Simulation summary

When B3 BeTe (+1.2% equibiaxial strain in (110)) is calculated with r²SCAN+D3(BJ), the mean atomic volume is 22.6 A^3/atom. We ran HSE06 on BiGaNb6 [Pm-3, #200] and found that its mean atomic volume is 18.1 A^3/atom. When Ga3InPAs3 [Amm2, #38] is calculated with r2SCAN, the mean atomic volume is 23.5 A^3/atom. We ran PET-MAD-S 1.6 (machine-learned potential) on Ru2Al3 [I4/mmm] and found that its lowest zone-centre optic mode frequency (negative when imaginary) is 153.2 cm⁻¹. We ran r2SCAN on InTi4MgN2 [P-6m2, #187] and found that its electron-phonon resistivity at 300 K is 68.9 micro-ohm cm. We ran HSE06 on orthorhombic perovskite NbKO3 (+2.4% equibiaxial strain in (001)) and found that its calculated min. direct gap is 4.263 eV. We ran PET-OMat-S (machine-learned potential) on GaAlB2P4 [Pm] (remark: without LO-TO splitting) and found that its ω_max(Γ) is 710 cm⁻¹. When Al3P2Sb [P-4m2, #115] is calculated with r2SCAN, the heat of formation is -0.53 eV per atom. When Al5MoTi2 [Pmmm, #47] is calculated with HSE06, the average DOS within approximately ±0.2 eV of the Fermi level is 0.335 states/eV per atom. We ran PET-MAD-S 1.6 (machine-learned potential) on delafossite CuScO2 [R-3m, #166] and found that its mean atomic volume is 12.7 A^3/atom. When it is measured, the volume is 12.75 Å³/atom (diffraction). When AlLaS2 [Pmn21, #31] is calculated with mBEEF, the heat of formation is -1.59 eV per atom. When In3AlAs3Bi [R3m] is calculated with PBEsol, the heat of formation is -0.11 eV per atom. We ran TPSSh on Ca2KRbSb2 [P4mm, #99] and found that its calculated min. direct gap is 2.264 eV. When PbSr3Se4 [P4/mmm, #123] is calculated with RPA@r²SCAN, the heat of formation is -1.93 eV per atom. When Ga2La2O2Se3S [Pmc21, #26] is calculated with optB88-vdW, the calculated band gap is 1.72 eV. When RuCu8 [I4/mmm] (at 9 GPa) is calculated with N12, the mean atomic volume is 11.3 A^3/atom.